Computed values

Experimentally, MgSiO3 (R-3) has a highest zone-centre phonon of 802 cm⁻¹ (powder, 293 K, Raman spectroscopy). At the MACE-MPA-0 (machine-learned potential) level, MgSiO3 (C2/m) (remark: without LO-TO splitting) shows a highest optical phonon frequency at Γ of 951 1/cm.

In experiments on BeS (F-43m), a = 4.865 Å (sphalerite, 298 K) and the density is 2.36 g/cm³ (cubic, 298 K). At the PBE level, zincblende BeS (F$\bar{4}$3m) shows a unit-cell edge length a of 4.885 angstrom, a density of 2.340 g cm⁻³, an average nearest-neighbor distance ⟨d$_{NN}$⟩ of 2.115 angstrom and an average distance d$_{avg}$ from S to the 4 nearest atoms of 2.115 angstrom.

At the PBE+D3(BJ) level, Sb substituting for Cd in CdCl2 (R-3m) (14.3% Sb) shows a net spin magnetization integrated over the cell of 0.998 Bohr magnetons and a highest spin moment of any atom of 0.349 Bohr magnetons.

At the PBEsol level, germanium on the aluminum site (Ge$_{Al}$) in TiCuAl$_4$ (I4/mmm) (1 in 16) shows a substitution energy E$_{sub}$ of -0.77 eV.